With BEEF-vdW, we obtain for TiTaNb2 in F-43m (on the lattice of TiTaW2) a DOS within ~0.2 eV of E_F of 1.711 states/eV per atom and a mean Fermi velocity ⟨v_F⟩ of 4.255 10⁵ m/s. With OFR2, we obtain for trigonal Zr3C2N in P-3m1 a cell volume per atom of 13 Å³ per atom. With mBJ, we obtain for BaSrZnSeO6 in F-43m a hole effective mass (harmonic mean over directions) of 1.533 m_e. Calculations on rhombohedral Ga4AlAsBi4 in R3m with PET-OMAD-S (machine-learned potential) yield a formation energy per atom of 0.0 eV atom⁻¹. Calculations on cubic K2SrOsO6 in Fm-3m with PBEsol yield a bulk modulus K of 81 GPa. Calculations on cubic TiPd3Si8 in Pm-3m (lattice parameters set to NiPd3Si8 values) with HSE06 yield a min. optical phonon freq. at Γ (imag. as negative) of -139.4 cm^-1. With PET-OMAD-S (machine-learned potential), we obtain for rhombohedral Hg4Zn3Se2Te5 in R3m (remark: without LO-TO splitting) a maximum zone-center phonon frequency (no LO-TO splitting) of 212 cm^-1. Measurements on unstrained LaFeO3 (Pnma) find a volume of 12.10 Å³/atom (50 K, diffraction). With r2SCAN+rVV10, we obtain for rhombohedral LaFeO3 (ε_biax = -1.2% in the (0001) plane) a cell volume per atom of 12 Å³ per atom. With HSE06, we obtain for rhombohedral Sc2InTe in R3m a cell volume per atom of 25 Å³ per atom. With HSE12, we obtain for tetragonal Sr2PdAuN in P4/mmm a min. optical phonon freq. at Γ (imag. as negative) of -141.6 cm^-1. Experimentally, SiS2 (I-42d) has a = 5.42, c = 8.718 Å (diffraction). Experimentally, SiS2 (orthorhombic, Ibam) has a density of 2.02 g/cm³. Calculations on tetragonal SiS2 in I-42d with r2SCAN yield an a-axis length of 5.543 Å, a unit cell dimension c of 8.697 Å, a mass density of 2.292 g/cm^3 and a mean nearest-neighbor separation of 2.136 Å. With r2SCAN+D3(BJ)-ATM, we obtain for BaMgBO3F in P-6 a cell volume per atom of 13 Å³ per atom. Calculations on rhombohedral Mo3Co3Al2 in R32 (P = 4 GPa) with PET-OMat-S (machine-learned potential) (remark: without LO-TO splitting) yield a maximum zone-center phonon frequency (no LO-TO splitting) of 332 cm^-1. With HSE06, we obtain for La2ZrInO in P4/mmm (remark: doubtful: it includes the strain energy of another functional's geometry) a formation energy per atom of -1.3 eV atom⁻¹. With r2SCAN, we obtain for AgBSe2 in C2/c a mass density of 5.258 g/cm^3, a mean nearest-neighbor separation of 2.187 Å, an a-axis length of 8.060 Å, a b of 9.122 Å, a unit cell dimension c of 5.520 Å and a β (conventional cell) of 120.6 degrees. Calculations on cubic VGe in P213 with BEEF-vdW yield a cell volume per atom of 14 Å³ per atom. Calculations on trigonal RbNaTeI6 in P312 with PBEsol yield a relative permittivity ε_r (electronic contribution, averaged over directions) of 4.230 and an isotropically averaged refractive index n(λ → ∞) of 2.057. With PBEsol, we obtain for orthorhombic Ta5Rh in Cmmm a cell volume per atom of 17 Å³ per atom. With EAM (force field), we obtain for PtAu2Cu4 in I4/mmm (remark: doubtful: it relaxed to a cell whose proportions differ from the given one's by over 8%) a cell volume per atom of 15 Å³ per atom. Calculations on orthorhombic SrTiSi2O7 in Cmcm with HSE06 yield a cell volume per atom of 13 Å³ per atom. With MS0, we obtain for tetragonal CdZnPb2Bi4 in I-4 a DOS within ~0.2 eV of E_F of 0.216 states/eV per atom. Calculations on stannite MgCu2SnS4 with TPSSh yield a cell volume per atom of 21 Å³ per atom. Calculations on orthorhombic Zr2NbCo2 in Immm with MACE-MPA-0 (machine-learned potential) yield a bulk modulus K of 156 GPa. Calculations on tetragonal Ti4Ag3Hg in I4/mmm with PBEsol yield a C33 of 187.9 GPa, a C44 of 81.32 GPa, a ν_VRH of 0.349, an aggregate compressional wave velocity V_P of 4.559 km s⁻¹, a polycrystalline shear wave velocity of 2.196 km s⁻¹ and a Θ_D (elastic) of 287.7 K.